dimorphite (tetraarsenic trisulfide) by HSE06 => calculated direct gap E<sub>g</sub>^dir 2.82 eV, calculated E<sub>gap</sub> with SO coupling 2.73 eV
LuCoC (space group P4<sub>2</sub>/mmc, no. 131) by r2SCAN => magnetization M 0.00 μB per atom
TlAgF<sub>2</sub> (space group R-3m, no. 166) by r2SCAN => volume 17.3 Å³/atom
Ca<sub>3</sub>MgTe<sub>4</sub> (space group P-3m1, no. 164) by r²SCAN+rVV10 => D<sub>calc</sub> 4.44 g cm⁻³, atomisation energy per atom 3.97 eV/atom
NiPt<sub>4</sub>Ga<sub>2</sub> (space group Ibam, no. 72) by r2SCAN => volume 14.5 Å³/atom
MgAl<sub>6</sub>SiAs<sub>8</sub> (space group P-42m, no. 111) by r2SCAN => D<sub>calc</sub> 3.68 g cm⁻³, ΔE vs. competing phases 8 meV atom⁻¹, atomisation energy per atom 3.74 eV/atom
MgSc<sub>7</sub>In<sub>8</sub>Te<sub>16</sub> (space group C2/m, no. 12) by r²SCAN+rVV10 => D<sub>calc</sub> 5.74 g cm⁻³, ΔE vs. competing phases 25 meV atom⁻¹, atomisation energy per atom 3.84 eV/atom, N(E<sub>F</sub>) 0.06 per eV per atom
ScPt<sub>7</sub> (space group Cmmm, no. 65) by r2SCAN => formation energy -0.58 eV/atom
Mo<sub>12</sub>Ge<sub>11</sub>Si<sub>13</sub>H (space group Pm, no. 6), spin-restricted by r2SCAN => D<sub>calc</sub> 7.17 g cm⁻³, atomisation energy per atom 4.98 eV/atom, N(E<sub>F</sub>) 0.086 per eV per atom
CsPrMgTe3 (space group Cmcm), (010) surface, against: GaAs by band alignment (HSE06, as a correction to r²SCAN+rVV10) (remark: 4f levels left out) => E<sub>CBM</sub> − E<sub>CBM</sub>(GaAs) for the most stable facet in HSE06 2.44 eV, hybrid-functional (HSE06) hole barrier ΔE<sub>v</sub> from GaAs for the most stable surface -1.62 eV, barrier height min(Φ<sub>e</sub>, Φ<sub>h</sub>) from GaAs at the HSE06 level -1.62 eV
Ca<sub>2</sub>Ti<sub>4</sub>O<sub>7</sub>(110) (space group I4/mmm, no. 139) by r2SCAN => surface energy per unit area 1.15 J/m2
Y<sub>3</sub>Al<sub>3</sub>Mo<sub>2</sub>O<sub>12</sub> (space group Ia-3d, no. 230) by r²SCAN+U (remark: the magnetic order is undecided) => magnetization M 0.00 μB per atom
Bi<sub>2</sub>S<sub>3</sub> (bismuth sulfide) (space group R-3m, no. 166) by vdW-DF-cx => magnetization M 0.00 μB per atom
K3Sr5Ge4Ta4O24 (space group P4/mmm) by r2SCAN => magnetization M 0.00 μB per atom
Mg2Sn3O8 (space group P4332), ion: Mn2+ by a hybrid's calculation of manganese's light (HSE06 ΔSCF on r²SCAN+U's structure, scaled to measurement) => emission energy E<sub>em</sub> of Mn²⁺ 2.4 eV
Ba<sub>3</sub>Y<sub>2</sub>Zr<sub>2</sub>Si<sub>16</sub>N<sub>28</sub> (space group P3m1, no. 156) by r2SCAN => magnetization M 0.00 μB per atom